Computed values

Crystal  Symmetry  System  Theory  Result  measured
PdAu₅Sn₂  Pmm2  -  PBE  density 14.52 g/cm³; mean distance to the nearest neighbour 2.923 Å; lattice constant a 4.828 Å; lattice constant b 5.983 Å; lattice constant c 5.261 Å; mean distance from the Au site to its 12 nearest neighbours 2.998 Å  -
Ta2Nb5C7  C2/m  C2/m order with 38% unlike pairs  PBEsol  density 9.825 g/cm³; mean distance to the nearest neighbour 2.215 Å; lattice constant a 10.43 Å; lattice constant b 3.140 Å; lattice constant c 9.441 Å; β of the conventional cell 95.68 °  -
PbCdBr₄  P2/m  -  rev-vdW-DF2  density 5.507 g/cm³; mean distance to the nearest neighbour 2.863 Å; lattice constant a 6.261 Å; lattice constant b 4.156 Å; lattice constant c 7.408 Å; β of the conventional cell 91.12 °  -
MoAlN₂  P3m1  -  PBE  density 5.529 g/cm³; mean distance to the nearest neighbour 1.921 Å; lattice constant a 3.018 Å; lattice constant c 5.747 Å; mean distance from the Mo site to its 4 nearest neighbours 2.079 Å  -
Rb₂TlSbCl₆  Fm-3m  -  PBEsol  density 3.416 g/cm³; mean distance to the nearest neighbour 2.920 Å; lattice constant a 11.13 Å; mean distance from the Sb site to its 6 nearest neighbours 2.625 Å  -
In₂AlN₂As  P3m1  -  PBEsol  density 5.842 g/cm³; mean distance to the nearest neighbour 2.123 Å; lattice constant a 3.216 Å; lattice constant c 11.41 Å; mean distance from the N site to its 4 nearest neighbours 2.052 Å  -
β′-AgZn  Pm-3m  -  PBEsol  density 9.495 g/cm³; mean distance to the nearest neighbour 2.700 Å; lattice constant a 3.118 Å; mean distance from the Ag site to its 8 nearest neighbours 2.700 Å  a = 3.162 Å (CsCl type (B2))
skutterudite LaRu₄P₁₂  -  +0.5% uniaxial strain along [001]  r2SCAN  density 5.736 g/cm³; mean distance to the nearest neighbour 2.358 Å; shortest distance from Ru to its first shell of neighbours 2.364 Å; longest distance from Ru to its first shell of neighbours 2.370 Å; mean transverse strain -0.122 %  -
1T-MoTe2  P-3m1  at 1 GPa  rev-vdW-DF2  density 7.764 g/cm³; mean distance to the nearest neighbour 2.746 Å; shortest distance from Mo to another atom 2.746 Å  MoTe2 (P63/mmc) at ambient pressure: density 7.7 g/cm³
LaAlO₃  P6₃/mmc  -  PBE  density 5.131 g/cm³; mean distance to the nearest neighbour 1.983 Å; lattice constant a 3.750 Å; lattice constant c 11.37 Å; shortest distance from Al to another atom 1.779 Å  LaAlO3 (perovskite, R-3c): density 6.532 g/cm³ (from unit-cell volume)
Sb₂P₂Se₃Te₃  Pm  -  PBE+D3(BJ)  density 5.777 g/cm³; mean distance to the nearest neighbour 2.593 Å; lattice constant a 11.64 Å; lattice constant b 3.911 Å; lattice constant c 11.68 Å; β of the conventional cell 90.55 °  -
TiSi₃O₈  I-42d  I-4 order  r2SCAN  density 1.956 g/cm³; mean distance to the nearest neighbour 1.624 Å; lattice constant a 7.604 Å; lattice constant c 15.28 Å  -
Fe₇Rh₄Ni₃  Pm  -  PBEsol  density 9.853 g/cm³; mean distance to the nearest neighbour 2.499 Å; lattice constant a 5.741 Å; lattice constant b 3.574 Å; lattice constant c 8.120 Å; β of the conventional cell 98.15 °  -
HfZr₂VO₈  P3m1  -  rev-vdW-DF2  density 5.558 g/cm³; mean distance to the nearest neighbour 2.075 Å; lattice constant a 3.196 Å; lattice constant c 18.23 Å; mean distance from the O site to its 3 nearest neighbours 2.075 Å  -
alpha-quartz GeO₂  P3₂21  -  PBE  density 4.027 g/cm³; mean distance to the nearest neighbour 1.767 Å; lattice constant a 5.090 Å; lattice constant c 5.768 Å; shortest distance from Ge to another atom 1.767 Å  density 4.25 g/cm³ (hexagonal, 298 K), a = 4.987, c = 5.652 Å (alpha-quartz type, 300 K, diffraction)
K₂ClI  Amm2  -  rev-vdW-DF2  density 2.748 g/cm³; mean distance to the nearest neighbour 3.196 Å; lattice constant a 5.070 Å; lattice constant b 4.380 Å; lattice constant c 13.09 Å; mean distance from the K site to its first shell of neighbours 3.583 Å  -
c-HfO₂  -  -  PBE  density 10.64 g/cm³; mean distance to the nearest neighbour 2.202 Å; lattice constant a 5.084 Å; mean distance from the Hf site to its 8 nearest neighbours 2.202 Å  density 10.43 g/cm³ (cubic), a = 5.11 Å (cubic)
Ga₃Al₂As₅  R3m  -  r2SCAN  density 4.641 g/cm³; mean distance to the nearest neighbour 2.455 Å; lattice constant a 4.011 Å; lattice constant c 49.12 Å; mean distance from the As site to its 4 nearest neighbours 2.456 Å  -
Al₄SbAs₃  P-43m  +0.75% biaxial strain in the (001) plane  PBEsol  density 3.832 g/cm³; mean distance to the nearest neighbour 2.505 Å; shortest distance from As to its first shell of neighbours 2.489 Å; longest distance from As to its first shell of neighbours 2.490 Å; strain normal to the (001) plane -0.764 %  -
GeZrO4  Cmmm  -  PBEsol  density 5.663 g/cm³; mean distance to the nearest neighbour 1.942 Å; lattice constant a 6.537 Å; lattice constant b 6.679 Å; lattice constant c 3.060 Å; mean distance from the Ge site to its 6 nearest neighbours 1.937 Å  -
La2NiO4  I4/mmm  -  PBE  density 7.050 g/cm³; mean distance to the nearest neighbour 2.154 Å; lattice constant a 3.831 Å; lattice constant c 12.86 Å; mean distance from the Ni site to its 6 nearest neighbours 2.052 Å  a = 3.855, c = 12.652 Å (K2MgF4 type); La2NiO4 (Fmmm): density 7.02 g/cm³ (powder, 298 K, from literature cell parameters, X-ray density)
GeBi₃SbSe₇  P3m1  -  rVV10  density 6.668 g/cm³; mean distance to the nearest neighbour 2.907 Å; lattice constant a 4.182 Å; lattice constant c 22.59 Å; mean distance from the Se site to its first shell of neighbours 2.982 Å  -
BaPbBr₆  R-3m  -  PBEsol  density 4.997 g/cm³; mean distance to the nearest neighbour 2.825 Å; lattice constant a 10.38 Å; lattice constant c 8.796 Å; mean distance from the Br site to its first shell of neighbours 2.737 Å  -
Ta₅Pt₃Si₈  Pm  -  r2SCAN  density 11.80 g/cm³; mean distance to the nearest neighbour 2.479 Å; lattice constant a 6.605 Å; lattice constant b 3.532 Å; lattice constant c 10.37 Å; β of the conventional cell 94.38 °  -
WReSe4  P-6m2  -  rev-vdW-DF2  density 9.307 g/cm³; mean distance to the nearest neighbour 2.540 Å; lattice constant a 3.306 Å; lattice constant c 12.93 Å; mean distance from the Se site to its 3 nearest neighbours 2.540 Å  -
HfTiN  Pm  -  r2SCAN  density 9.634 g/cm³; mean distance to the nearest neighbour 2.136 Å; lattice constant a 5.169 Å; lattice constant b 3.141 Å; lattice constant c 10.21 Å; β of the conventional cell 91.84 °  -
wurtzite HgS  -  started as wurtzite  r2SCAN  density 7.374 g/cm³; mean distance to the nearest neighbour 2.569 Å; lattice constant a 4.201 Å; lattice constant c 6.854 Å; shortest distance from Hg to another atom 2.569 Å  HgS (phase not stated): density 8.1 g/cm³
ScInAlN₃  P2₁  -  PBE  density 4.693 g/cm³; mean distance to the nearest neighbour 1.988 Å  -
YGa₂AlN₄  Cm  -  PBE  density 4.948 g/cm³; mean distance to the nearest neighbour 1.971 Å; lattice constant a 12.13 Å; lattice constant b 3.345 Å; lattice constant c 5.784 Å; β of the conventional cell 117.1 °  -
TiSiSe₄  P2  -  PBE  density 2.928 g/cm³; mean distance to the nearest neighbour 2.320 Å; lattice constant a 7.130 Å; lattice constant b 7.791 Å; lattice constant c 12.00 Å; β of the conventional cell 91.31 °  -
PbHf₂W₂S₆  P4/mmm  -  PBEsol  density 8.845 g/cm³; mean distance to the nearest neighbour 2.509 Å; lattice constant a 4.786 Å; lattice constant c 9.215 Å; mean distance from the Pb site to its 12 nearest neighbours 3.294 Å  -
B2 AgLi  -  -  PBEsol  density 6.268 g/cm³; mean distance to the nearest neighbour 2.703 Å; lattice constant a 3.122 Å; mean distance from the Ag site to its 8 nearest neighbours 2.703 Å  density 5.99 g/cm³ (CsCl type), a = 3.168 Å (CsCl type)